{"compound": "AlIn₂Ga₃As₆", "space_group": "No. 157", "method": "CHGNet 0.3.0+D3(BJ) (machine-learned potential)", "average volume per atom [Å^3/atom]": 24.5}
{"compound": "tantalum monophosphide", "space_group": "No. 194", "system": "P = 2.5 GPa", "method": "MACE-MPA-0 (machine-learned potential)", "average volume per atom [Å^3/atom]": 15.2}
{"compound": "CdZn5O6", "space_group": "P31m", "method": "PBE", "average volume per atom [Å^3/atom]": 13.1}
{"compound": "MoRe", "space_group": "Cmm2", "method": "PET-OMAD-S (machine-learned potential)", "average volume per atom [Å^3/atom]": 15.0}
{"compound": "Sc4InN5", "space_group": "R-3m", "method": "BLYP", "average volume per atom [Å^3/atom]": 12.2}
{"compound": "Pb₂ZnO₃", "space_group": "No. 12", "method": "PBEsol", "average volume per atom [Å^3/atom]": 18.9}
{"compound": "CoRuCu4", "space_group": "P4/mmm", "method": "PBEsol", "average volume per atom [Å^3/atom]": 13.7}
{"compound": "TiSi₂O₆", "space_group": "No. 21", "method": "LDA", "average volume per atom [Å^3/atom]": 15.5}
{"compound": "Au2S", "space_group": "Pn-3m", "system": "at 1.5 GPa", "experiment": "Au2S (Pn-3m) at ambient pressure: volume 21.09 Å³/atom (diffraction)", "method": "PBEsol", "remark": "doubtful", "average volume per atom [Å^3/atom]": 24.0}
{"compound": "hexagonal trilithium antimonide", "experiment": "volume 19.88 Å³/atom (diffraction)", "method": "rSCAN", "average volume per atom [Å^3/atom]": 19.9}
{"compound": "zinc-blende Si₀.₅Ge₀.₅", "method": "LDA", "average volume per atom [Å^3/atom]": 21.1}
{"compound": "B2 NbRu", "space_group": "Pm-3m", "experiment": "volume 16.14 Å³/atom (diffraction)", "method": "PET-OMat-S (machine-learned potential)", "average volume per atom [Å^3/atom]": 16.1}
{"compound": "In₂TeP", "space_group": "No. 166", "method": "r2SCAN", "average volume per atom [Å^3/atom]": 24.9}
{"compound": "ordered Sn₀.₅Ge₀.₅O₂", "space_group": "No. 119", "method": "PBE+D3(BJ)", "average volume per atom [Å^3/atom]": 12.6}
{"compound": "Hf₂Zr₂NbN₅", "space_group": "No. 139", "system": "(110) in-plane biaxial strain of -1%", "method": "PBE", "average volume per atom [Å^3/atom]": 11.5}
{"compound": "A-type Y2O3", "space_group": "P-3m1", "system": "+2% biaxial strain in the (11-20) plane", "experiment": "unstrained Y2O3 (Ia-3): volume 14.90 Å³/atom (295 K, diffraction)", "method": "PBE", "average volume per atom [Å^3/atom]": 14.0}
{"compound": "indium metaphosphate", "space_group": "No. 9", "experiment": "volume 13.12 Å³/atom (diffraction)", "method": "PET-OMAD-S+D3(BJ) (machine-learned potential)", "average volume per atom [Å^3/atom]": 13.0}
{"compound": "Cd₄Zn₂SSe₅", "space_group": "No. 156", "system": "(0001) in-plane biaxial strain of -1.5%", "method": "r2SCAN", "average volume per atom [Å^3/atom]": 25.7}
{"compound": "Fe₂SiP", "space_group": "No. 26", "system": "magnetic moments reversed on every other (001) plane", "method": "PBE", "average volume per atom [Å^3/atom]": 11.5}
{"compound": "ordered Ge₀.₂₅Si₀.₇₅", "space_group": "No. 11", "system": "P = 3 GPa", "method": "GFN1-xTB (tight binding)", "average volume per atom [Å^3/atom]": 21.8}
{"compound": "MoW₂S₉", "space_group": "No. 65", "system": "P = 1 GPa", "method": "r2SCAN", "average volume per atom [Å^3/atom]": 27.3}
{"compound": "Cd₃SSeTe", "space_group": "No. 9", "method": "PET-OMAD-S+D3(BJ) (machine-learned potential)", "average volume per atom [Å^3/atom]": 27.8}
{"compound": "ordered NbGe₀.₅Sn₀.₅", "space_group": "No. 187", "method": "r2SCAN", "average volume per atom [Å^3/atom]": 26.0}
{"compound": "MnFe₂Pd₄Ni₅", "space_group": "No. 25", "system": "(001) in-plane biaxial strain of -2%", "method": "PBEsol", "average volume per atom [Å^3/atom]": 12.1}